Simulation summary

| Compound | Symmetry | Case | Theory | Remark | Result | experiment |
|---|---|---|---|---|---|---|
| Sr2Pd2In intermetallic | C2/c | +1.5% equibiaxial strain in (100) | r2SCAN | - | electronic density of states near the Fermi level (within about 0.2 eV) 0.388 states/eV per atom; strain energy 2.837 meV/atom; avg. in-plane stress (+ = tension) 1.190 GPa | - |
| wurtzite GaP | - | - | WC | - | cell volume per atom 20.6 Å3/atom | GaP (F-43m): volume = 20.24 Å³/atom (diffraction) |
| Ga6InAlN8 | P-42m | -0.5% biaxial strain in the (001) plane | HSE06@PBE | - | calculated Eg^dir 2.789 eV | - |
| Zn4SSe2Te | Aem2 | - | PET-OMat-S (machine-learned potential) | - | bulk modulus 54 GPa | - |
| rock-salt ZrN | - | +1.5% [001] uniaxial strain | MACE-MPA-0 (machine-learned potential) | without LO-TO splitting | highest Γ-point phonon frequency 414 1/cm | - |
| lithium carbide LiC | Immm | +1.5% [001] uniaxial strain | PBE+D3(BJ) | - | cell volume per atom 11.3 Å3/atom | unstrained LiC (Immm): volume = 11.99 Å³/atom (diffraction) |
| cesium tin iodide Cs2SnI6 | Fm-3m | - | HSE06 | - | calculated Eg^dir 0.707 eV | - |
| barium strontium zirconium oxide BaSrZr2O6 | P-6m2 | - | PBEsol | - | calculated bandgap 2.76 eV | - |
| ordered MnGa0.6Al0.4 | C2/m | - | PBE | - | D(EF) 0.492 states/eV per atom; spin polarisation of the electronic states near the Fermi level -33.21 %; largest on-site spin moment 2.496 Bohr magnetons | - |
| tetragonal WO3 | P4/ncc | uniaxial [110] strain of +3%, laterally clamped | CHGNet 0.3.0 (machine-learned potential) | doubtful | strain energy 20.19 meV/atom; uniaxial stress (+ tensile, − compressive) 15.10 GPa | - |
| α-CuInSe2 | - | +2.4% equibiaxial strain in (100) | LDA | - | strain energy 4.893 meV/atom; avg. in-plane stress (+ = tension) 1.348 GPa | - |
| ZrGe2SiO8 | C2 | -3% equibiaxial strain in (001) | PBEsol | - | cell volume per atom 15.9 Å3/atom | - |
| PdNiGeSi | Pmn2_1 | - | r2SCAN | - | electronic density of states near the Fermi level (within about 0.2 eV) 0.263 states/eV per atom | - |
| niobium molybdenum sulfide NbMoS4 | P-6m2 | uniaxial [11-20] strain of +1.5%, laterally clamped | GFN1-xTB (tight binding) | - | electronic density of states near the Fermi level (within about 0.2 eV) 0.755 states/eV per atom; strain energy 1.631 meV/atom; uniaxial stress (+ tensile, − compressive) 1.870 GPa | - |
| ordered Mg0.25Zn0.75O | Pm | - | PBEsol+D3(BJ) | doubtful: it includes the strain energy of another functional's geometry | ΔE vs. Pc order 0.139 meV/atom | - |
| CdP2 | Pna21 | - | PBE | without LO-TO splitting | highest Γ-point phonon frequency 447 1/cm | CdP2 (P43212): highest zone-centre phonon = 465.7 cm⁻¹ (single crystal, infrared reflectance) |
| cobalt nickel silicide CoNi4Si10 | I4/mmm | -2% equibiaxial strain in (001) | PBE | - | unit cell dimension a 3.758 Å; lattice constant c 27.84 Å; crystal density 4.853 g/cm3; mean nearest-neighbor separation 2.326 Å; min. Si–1NN distance 2.311 Å; first-shell Si bond distance (max.) 2.801 Å | - |
| monoclinic InSe | C2/m | under 1.5 GPa | PBEsol+D3 | doubtful | calculated bandgap 0.00 eV | InSe (ε and β) at ambient pressure: band gap = 1.25 eV (298 K, direct, approximate) |
| Ga2NAs | P3m1 | - | PET-OMAD-S (machine-learned potential) | - | cell volume per atom 16.6 Å3/atom | - |
| ordered W0.75Mo0.25S3 | P4/mmm | - | PBE | - | E_f -0.08 eV atom⁻¹ | - |
| SrLa2P2Cl2 | Cc | +1% biaxial strain in the (001) plane | HSE06@PBE | - | calculated bandgap 1.89 eV | - |
| Hf2Ti7 intermetallic | Amm2 | +3% [100] uniaxial strain | AM05 | - | cell volume per atom 17.9 Å3/atom | - |
| Bi5SbAs6 | Cm | - | PBE | - | unit cell dimension a 8.109 Å; lattice parameter b 12.56 Å; lattice constant c 7.270 Å; crystal density 7.692 g/cm3; mean nearest-neighbor separation 2.710 Å; β (conventional cell) 109.6 degrees | - |
| AgCu2In | F-43m | at 6 GPa | r2SCAN | - | cell volume per atom 14.8 Å3/atom | - |